{"formula": "SnCdTe₂", "sg": "R3̄m", "xc": "PET-OMat-S (machine-learned potential)", "volume per atom [Å3/atom]": 30.7}
{"formula": "Cs₂MnSe₂", "sg": "Ibam", "xc": "TASK", "calculated E_gap [eV]": 3.19}
{"formula": "ordered GaP₀.₁₂₅As₀.₈₇₅", "sg": "Cm", "xc": "GGA-PBE", "unit-cell edge length a [angstrom]": 13.40, "b-axis lattice constant [angstrom]": 4.044, "unit-cell parameter c [angstrom]": 14.00, "ρ_calc [g/cm^3]": 4.948, "mean distance to the closest neighbouring atom [angstrom]": 2.462, "conventional unit-cell parameter β [degrees]": 100.0}
{"formula": "LiNbO3-type TiFeO₃", "case": "biaxial ε∥ = +1%, (0001) plane", "xc": "GGA-PBE", "volume per atom [Å3/atom]": 10.5, "measured": "unstrained TiFeO3 (R-3): volume = 10.53 Å³/atom (diffraction)"}